Computed values

| formula | symmetry | system | experimental value | method | V/N [Å3/atom] |
|---|---|---|---|---|---|
| 2H-WS2 | P63/mmc | - | volume 17.68 Å³/atom (diffraction) | r²SCAN+rVV10 | 18.1 |
| S2SeSn5Te2 | #166 | at 2 GPa | - | r²SCAN | 27.0 |
| As2In3Sb | #71 | +2% biaxial strain in the (001) plane | - | HSE06 | 25.1 |
| dilithium peroxide | #216 | - | LiO (P63/mmc): volume 8.47 Å³/atom (diffraction) | MS2 | 10.8 |
| Ni7Zn | #225 | - | - | MACE-MPA-0 (machine-learned potential) | 11.1 |
| BaO6SrTiZr | #216 | - | - | PET-OMAD-S (machine-learned potential) | 13.2 |
| As2BaLi4 | #166 | - | - | HSE06 | 20.4 |
| Ni2ReRh5 | #139 | - | - | PET-OMat-S (machine-learned potential) | 13.4 |
| Mo6NiTa2 | #12 | - | - | HSE12s | 15.5 |
| AgBiCa | #186 | at 2 GPa | - | LDA+SOC | 23.8 |
| CuSr5 | #123 | - | - | LDA | 37.7 |
| Cu7O4Tl | #12 | - | - | r²SCAN | 14.5 |
| HgSTe3Zn3 | #160 | -0.75% biaxial strain in the (0001) plane | - | Stillinger-Weber (force field) | 26.9 |
| AuO | #14 | - | - | AM05 | 14.1 |
| Fe17Sc2 | #166 | - | - | PBEsol | 11.9 |
| Fe5Pt2PdNi2 | P4/mmm | -2.4% biaxial strain in the (100) plane | - | PBEsol | 12.0 |
| Ba2Sr2LiZn | Amm2 | - | - | PBEsol | 41.0 |
| S3SrY2 | #71 | - | - | PBEsol | 22.0 |
| Ta5Re3 | P4/mmm | - | - | r²SCAN | 16.6 |
| monochlorogermane | #36 | - | - | rev-vdW-DF2 | 15.9 |
| Hf2FeNi9 | P4/mmm | - | - | MACE-MPA-0 (machine-learned potential) | 12.4 |
| AsSc3Se5Y3 | #8 | - | - | PET-MAD-S 1.6 (machine-learned potential) | 22.3 |
| Hg3MgSe4 | #12 | - | - | PBEsol | 23.3 |
| Co2GaPtSc4 | #166 | - | - | HSE06 | 17.5 |
| Cu6In2BiSb | P-6m2 | - | - | rSCAN | 17.9 |
| YMn2Co2 | I4/mmm | -0.5% biaxial strain in the (110) plane | - | MACE-MPA-0 (machine-learned potential) | 15.4 |
| Pd3PtY2 | #166 | - | - | MACE-MPA-0 (machine-learned potential) | 19.2 |
| BaPb3 | #166 | +1.5% uniaxial strain along [0001] | - | PET-MAD-S 1.6 (machine-learned potential) | 34.6 |
| Br2IOTa | #12 | - | - | MACE-MPA-0+D3(BJ) (machine-learned potential) | 27.6 |
| AgCuHgSnTe4 | #82 | - | - | BEEF-vdW | 34.1 |
| zirconium triselenide | #11 | - | volume 23.89 Å³/atom (diffraction) | r²SCAN+D3(BJ) | 24.0 |
| AsCsK2O4 | #121 | +1% uniaxial strain along [110] | - | PBEsol | 20.0 |